DFT results

With PET-OMat-S (machine-learned potential), we obtain for cubic gallium monophosphide (uniaxial strain ε = +2% along [110]) (remark: without LO-TO splitting) a highest zone-center phonon of 345 cm-1. When unstrained GaP (F-43m) is measured, the highest zone-centre phonon is 364.8 cm⁻¹ (far-infrared ellipsometry).
Calculations on Ag2NPS4 (Cm) (-0.8% equibiaxial strain in (001)) with PBE+D3(BJ) yield a volume of 18.5 Å³/atom.
With PBEsol, we obtain for ordered Ge0.25Si0.75C (P3m1) ((0001) in-plane biaxial strain of +1.5%, no out-of-plane cell relaxation) a static dielectric constant of 10.9.
With SevenNet-l3i5 (machine-learned potential), we obtain for Na2NbO6Ta (Pmm2) a lowest optical phonon at the zone centre (negative if imaginary) of -45.30 cm⁻¹.
With GLLB-SC, we obtain for I2KLiO8 (R-3m) (at 7.5 GPa) an electron effective mass of 0.52 m_e.
With PBEsol, we obtain for Fe3Ni2 (Fmmm) (-0.5% biaxial strain in the (001) plane) a density of states within about 0.2 eV of the Fermi level of 1.051 states/eV per atom, a spin polarisation near the Fermi level of -14.58 %, a largest spin moment on one atom of 2.383 μB, an energy relative to the unstrained cell of 0.648 meV/atom and a mean in-plane stress, positive in tension of -1.671 GPa. Measurements on unstrained Fe0.6Ni0.4 (alloy, Fm-3m) find an ordered moment of 2.44 μB (polycrystal, for Fe, 298 K, disordered, neutron scattering).
Calculations on Al3As2P (Imm2) with PBE yield a volume of 22.6 Å³/atom.
Calculations on B3CCrGd (Pbam) with PBE+U yield a lattice constant a of 5.804 Å, a lattice constant b of 11.04 Å and a lattice constant c of 3.580 Å.
Calculations on caesium-I with PBE+D3(BJ) yield a volume of 116.3 Å³/atom. In experiments on it, the volume is 110.45 Å³/atom (5 K, diffraction).
Calculations on rock-salt SnAs (Fm-3m) with PET-OMat-S (machine-learned potential) (remark: without LO-TO splitting) yield a highest zone-center phonon of 79 cm-1.
Calculations on FMg2ScSe3 (P-6m2) (-1.5% equibiaxial strain in (0001)) with rSCAN yield an energy relative to the unstrained cell of 5.265 meV/atom and a mean in-plane stress, positive in tension of -3.060 GPa.
With AM05, we obtain for rock-salt YBi (Fm-3m) a volume of 30.5 Å³/atom.
With PET-MAD-S 1.6 (machine-learned potential), we obtain for C2TiV (P4/mmm) a formation energy of -0.80 eV/atom.
With Tersoff (force field), we obtain for ordered Ge0.125Si0.875 (Pmm2) (+1.5% shear deformation between [100] and [010]) (remark: without LO-TO splitting) a highest zone-center phonon of 532 cm-1.
Calculations on ordered Si0.375Ge0.625 (P-43m) (-1% equibiaxial strain in (001)) with PBE yield an energy relative to the unstrained cell of 1.884 meV/atom and a mean in-plane stress, positive in tension of -1.390 GPa.
Calculations on CdP2Pb (R3m) with AM05 yield a density of states within about 0.2 eV of the Fermi level of 0.191 states/eV per atom and a mean Fermi velocity of 3.894 10⁵ m/s.
With GW (G₀W₀@PBE), we obtain for Al3N4Y (Cmmm) (-1.5% equibiaxial strain in (001)) a calculated smallest direct gap of 2.552 eV.
Calculations on RhRu7 (Amm2) (+1.2% shear deformation between [001] and [100]) with vdW-DF2 yield a density of states within about 0.2 eV of the Fermi level of 0.884 states/eV per atom.
With PBEsol, we obtain for ordered Sn0.5Si0.5O2 (C2) (uniaxial strain ε = -1.5% along [010]) a volume of 18.0 Å³/atom.
Calculations on Au3Pd3Sn2 (Pmm2) ((001) in-plane biaxial strain of -2.4%, no out-of-plane cell relaxation) with r2SCAN yield a density of states within about 0.2 eV of the Fermi level of 0.357 states/eV per atom and a mean in-plane stress, positive in tension of -8.481 GPa.
With GLLB-SC, we obtain for AgAsI6Na2 (Fm-3m) (at 2 GPa) a calculated band gap of 0.31 eV.
Calculations on ordered Ge0.5Si0.5C (Amm2) with PBE0@PBE yield a calculated band gap of 2.87 eV.
Calculations on ScTiN2 (P4/mmm) with PBE yield a density of 4.786 g/cm³, a mean distance to the nearest neighbour of 2.135 Å, a lattice constant a of 3.096 Å, a lattice constant c of 13.12 Å and a mean distance from the Sc site to its 6 nearest neighbours of 2.213 Å.
With HSE06@PBE, we obtain for Na2CO3 (C2/m) a calculated band gap of 6.05 eV.